First-principles data

According to DFT-PBEsol, AuCdCuLa (F-43m, no. 216) (external pressure of 6 GPa) has a cell parameter a of 6.817 Å, a crystallographic density Dx of 10.73 g/cm³, a mean nearest-neighbor separation of 2.952 Å, a d_min(Cd–first shell) of 2.952 Å, a first-shell Cd bond distance (max.) of 2.952 Å and a ΔV/V of -5.964 %.
At the DFT-PBEsol level, SnGe9Si2 (P3m1) (+2.4% biaxial strain in the (0001) plane) shows a cell parameter a of 4.117 Å, a lattice constant c of 19.79 Å, a crystallographic density Dx of 4.736 g/cm³, a mean nearest-neighbor separation of 2.473 Å, a d_min(Ge–first shell) of 2.433 Å and a first-shell Ge bond distance (max.) of 2.653 Å.
According to PBE+U, Ba3Ni2O9W (P63/mmc, no. 194) has a cell parameter a of 5.729 Å and a lattice constant c of 14.40 Å.
When unstrained As2Ge2Te5 (trigonal, P-3m1) is measured, a = 4.084, c = 17.01 Å and the density is 6.3 g/cm³ (X-ray density). According to rev-vdW-DF2, As2Ge2Te5 (P-3m1, no. 164) ((0001)-plane biaxial strain: +3%) has a cell parameter a of 4.275 Å, a lattice constant c of 16.14 Å, a crystallographic density Dx of 6.066 g/cm³, a mean nearest-neighbor separation of 2.952 Å, a d_min(Te–first shell) of 2.892 Å and a first-shell Te bond distance (max.) of 3.061 Å.
As measured, unstrained HgTe (F-43m) has a density of 8.17 g/cm³. According to DFT-PBE, cinnabar-type HgTe ((0001)-plane biaxial strain: +2%) has a cell parameter a of 4.850 Å, a lattice constant c of 10.36 Å, a crystallographic density Dx of 7.748 g/cm³, a mean nearest-neighbor separation of 2.727 Å, a d_min(Hg–first shell) of 2.727 Å and a first-shell Hg bond distance (max.) of 2.727 Å.
According to DFT (LDA), Au2CdLiPt4 (Pmmm, no. 47) has a cell parameter a of 2.774 Å, a b lattice parameter of 5.510 Å, a lattice constant c of 8.027 Å, a crystallographic density Dx of 17.51 g/cm³, a mean nearest-neighbor separation of 2.723 Å and a d_min(Pt–first shell) of 2.692 Å.
When FeO4W (P2/c) is measured, a = 4.725, b = 5.696, c = 4.95 Å (neutron powder diffraction, on the paper's own axes). When FeO4W (ferberite, P2/c) is measured, the density is 7.5 g/cm³ (specific gravity). At the DFT-PBE level, ferberite (FeO4W) (non-spin-polarized) shows a cell parameter a of 4.431 Å, a b lattice parameter of 5.589 Å, a lattice constant c of 4.944 Å, a crystallographic density Dx of 8.239 g/cm³ and a mean nearest-neighbor separation of 1.911 Å.
At the DFT-PBEsol level, Al3Ga2N6Sc (Cm, no. 8) shows a cell parameter a of 11.61 Å, a b lattice parameter of 3.198 Å, a lattice constant c of 7.571 Å, a crystallographic density Dx of 4.259 g/cm³, a mean nearest-neighbor separation of 1.913 Å and a lattice parameter β (conventional cell) of 104.2 deg.
According to DFT-PBEsol, O2PbSeSn (I4mm, no. 107) (external pressure of 6 GPa) has a cell parameter a of 3.665 Å, a lattice constant c of 12.04 Å, a crystallographic density Dx of 8.969 g/cm³, a mean nearest-neighbor separation of 2.349 Å, a d_min(Sn–first shell) of 2.122 Å and a first-shell Sn bond distance (max.) of 2.122 Å.
At the PBE+D3(BJ) level, Pt4S10Ta (C2/m, no. 12) shows a cell parameter a of 20.85 Å, a b lattice parameter of 3.540 Å, a lattice constant c of 7.923 Å, a crystallographic density Dx of 7.791 g/cm³, a mean nearest-neighbor separation of 2.398 Å and a lattice parameter β (conventional cell) of 110.8 deg.
At the DFT-PBEsol level, CaHf2O6Pb (P4/mmm, no. 123) (external pressure of 6 GPa) shows a cell parameter a of 5.717 Å, a lattice constant c of 4.041 Å, a crystallographic density Dx of 8.803 g/cm³, a mean nearest-neighbor separation of 2.185 Å, a d_min(Ca–first shell) of 2.826 Å and a first-shell Ca bond distance (max.) of 2.859 Å.
At the PBE+D3(BJ) level, AlBN2 (P-3m1, no. 164) (external pressure of 3 GPa) shows a cell parameter a of 2.857 Å, a lattice constant c of 12.67 Å, a crystallographic density Dx of 2.440 g/cm³, a mean nearest-neighbor separation of 1.650 Å, a d_min(Al–first shell) of 1.650 Å and a first-shell Al bond distance (max.) of 1.650 Å.
At the DFT-r2SCAN level, IrO4Ru (P-421m, no. 113) shows a cell parameter a of 4.493 Å, a lattice constant c of 6.294 Å, a crystallographic density Dx of 9.338 g/cm³, a mean nearest-neighbor separation of 1.953 Å, a d_min(O–first shell) of 1.944 Å and a first-shell O bond distance (max.) of 2.005 Å.
Experiment gives AlAs (F-43m) a density of 3.729 g/cm³ (300 K). According to DFT-PBEsol, WZ AlAs has a cell parameter a of 4.009 Å, a lattice constant c of 6.587 Å, a crystallographic density Dx of 3.692 g/cm³ and a mean nearest-neighbor separation of 2.458 Å.
At the DFT-PBE level, AsNb6P5 (C2, no. 5) (uniaxial [100] strain of +3%) shows a cell parameter a of 4.904 Å, a b lattice parameter of 11.32 Å, a lattice constant c of 7.538 Å, a crystallographic density Dx of 6.597 g/cm³, a mean nearest-neighbor separation of 2.536 Å and a d_min(As–first shell) of 2.599 Å.
According to DFT-PBEsol, In4S2SeTe (Pm, no. 6) ((001)-plane biaxial strain: -2.25%) has a cell parameter a of 4.498 Å, a b lattice parameter of 4.019 Å, a lattice constant c of 11.10 Å, a crystallographic density Dx of 6.042 g/cm³, a mean nearest-neighbor separation of 2.608 Å and a d_min(Te–first shell) of 2.824 Å.